DFT results

When SrSn2Si2 (P-3m1) is calculated with DFT (PBEsol), the D_calc is 4.873 g/cm3, the ⟨dNN⟩ is 2.783 Å, the unit-cell edge length a is 4.703 Å, the cell parameter along the c axis is 6.781 Å and the average Sn-site bond length (4 nearest neighbors) is 2.749 Å.
We ran DFT (PBEsol) on HfNiGeSi (Pm) and found that its D_calc is 9.188 g/cm3, its ⟨dNN⟩ is 2.451 Å, its unit-cell edge length a is 6.071 Å, its b-axis lattice constant is 3.003 Å, its cell parameter along the c axis is 6.701 Å and its conventional unit-cell parameter β is 90.75 deg.
We ran DFT (PBE) on mercurous oxide (Pn-3m) and found that its D_calc is 9.471 g/cm3, its ⟨dNN⟩ is 2.282 Å, its unit-cell edge length a is 5.269 Å and its average Hg-site bond length (2 nearest neighbors) is 2.282 Å.
We ran DFT (PBE) on HfSi2O6 (C222) (pressurized to 12 GPa) and found that its D_calc is 4.270 g/cm3.
We ran PBE+D3(BJ) on NbSnS4 (P2/m) and found that its D_calc is 4.454 g/cm3, its ⟨dNN⟩ is 2.494 Å, its unit-cell edge length a is 5.602 Å, its b-axis lattice constant is 3.510 Å, its cell parameter along the c axis is 6.444 Å and its conventional unit-cell parameter β is 90.63 deg.
When H2CdTiO4 (Pm) is calculated with DFT (PBEsol), the D_calc is 5.001 g/cm3, the ⟨dNN⟩ is 1.418 Å, the unit-cell edge length a is 4.627 Å, the b-axis lattice constant is 3.079 Å, the cell parameter along the c axis is 5.274 Å and the conventional unit-cell parameter β is 91.09 deg.
When HfSnSe2Te2 (P2/m) is calculated with rVV10, the D_calc is 6.420 g/cm3, the ⟨dNN⟩ is 2.826 Å, the unit-cell edge length a is 6.977 Å, the b-axis lattice constant is 3.884 Å, the cell parameter along the c axis is 7.223 Å and the conventional unit-cell parameter β is 110.2 deg.
We ran DFT (PBE) on C15 LaIr2 (ε_biax = -3% in the (001) plane) and found that its D_calc is 15.41 g/cm3, its ⟨dNN⟩ is 2.812 Å, its minimum first-shell distance around Ir is 2.653 Å, its maximum first-shell Ir–neighbour separation r_max is 2.745 Å and its relative change in the (001) interplanar spacing is 3.608 %.
We ran DFT (PBEsol) on Pb2RuGeO6 (I4/m) and found that its D_calc is 9.602 g/cm3, its ⟨dNN⟩ is 2.057 Å, its unit-cell edge length a is 5.456 Å, its cell parameter along the c axis is 7.948 Å and its average Ge-site bond length (6 nearest neighbors) is 1.925 Å.
We ran DFT (PBEsol) on diiron phosphide (Pnma) and found that its D_calc is 7.558 g/cm3, its ⟨dNN⟩ is 2.166 Å, its unit-cell edge length a is 5.511 Å, its b-axis lattice constant is 3.532 Å, its cell parameter along the c axis is 6.442 Å and its avg. 1NN shell distance (Fe site) is 2.527 Å. In the lab, it shows a density of 6.86 g/cm³ (allabogdanite) and a = 5.791, b = 3.552, c = 6.656 Å (powder XRD, on the paper's own axes).
When As4SSe3I4 (Pm) is calculated with PBE+D3(BJ), the D_calc is 5.387 g/cm3, the ⟨dNN⟩ is 2.600 Å, the unit-cell edge length a is 8.450 Å, the b-axis lattice constant is 3.888 Å, the cell parameter along the c axis is 10.10 Å and the conventional unit-cell parameter β is 90.28 deg.
We ran DFT (PBEsol) on AgGa2 (I4/mmm) and found that its D_calc is 8.023 g/cm3, its ⟨dNN⟩ is 2.862 Å, its unit-cell edge length a is 2.902 Å, its cell parameter along the c axis is 12.15 Å and its average Ga-site bond length (12 nearest neighbors) is 2.897 Å.
We ran DFT (PBE) on ZrWO2 (P-6) and found that its D_calc is 10.53 g/cm3, its ⟨dNN⟩ is 2.164 Å, its unit-cell edge length a is 4.950 Å, its cell parameter along the c axis is 6.848 Å and its avg. 1NN shell distance (Zr site) is 2.199 Å.
When In2TeO (Ima2) (pressurized to 1 GPa) is calculated with DFT (PBEsol), the D_calc is 5.858 g/cm3, the ⟨dNN⟩ is 2.400 Å and the average O-site bond length (2 nearest neighbors) is 2.105 Å.
When ScAl2As3 (P-6m2) is calculated with DFT (PBE), the D_calc is 4.634 g/cm3, the ⟨dNN⟩ is 2.654 Å, the unit-cell edge length a is 3.785 Å, the cell parameter along the c axis is 9.348 Å and the average As-site bond length (6 nearest neighbors) is 2.686 Å.
We ran PBE+D3(BJ) on Ag2H2PCl (Amm2) and found that its D_calc is 5.200 g/cm3, its ⟨dNN⟩ is 1.990 Å, its unit-cell edge length a is 3.553 Å, its b-axis lattice constant is 4.093 Å, its cell parameter along the c axis is 12.48 Å and its avg. 1NN shell distance (Ag site) is 2.518 Å.